First-principles data

formula	space group	functional	enthalpy of formation [eV atom⁻¹]	lab value
Al3 Fe2 N10 Ti5	P3m1	r²SCAN	-1.47	-
Be4 O7 Te1	P63mc	r²SCAN	-2.36	-
Ca3 Ir1 La1	P4/mmm	r²SCAN	-0.32	-
Au9 Ca1 Pt1 Y4	I4mm	r²SCAN	-0.89	-
Ge2 Sn3 Te5	R3m	r2SCAN+rVV10	-0.18	-
O3 Sb1 Sr1	R-3	HSEsol	-2.09	-
Sr2HfNbO6	P21/c	r2SCAN+rVV10	-3.40	-
hexagonal Sb2Te	-	r²SCAN	-0.07	-
Cs2Rb3KTa2O8	R3	PBE0	-2.26	-
Al1 Ba4 Nb1 O8	Cmmm	r²SCAN	-3.13	-
Ag3 Be1 Cu1 S1 Se7 Si2 Zn1	P1	r²SCAN	-0.49	-
Hg1 S1	Pnma	r2SCAN+D4	-0.22	Hg1 S1 (cinnabar (red), P3121): formation enthalpy = -13.9 kcal/mol
Cu6 Mn2 S5	Cc	r²SCAN	-0.48	-
Cu1 Ga1 S4 Zn2	I-4	r²SCAN	-0.84	-
tetragonal GeO2	-	r²SCAN	-1.82	formation enthalpy = -580.1 kJ/mol (298.15 K)
KAsS2	C2/c	r2SCAN+rVV10	-0.75	-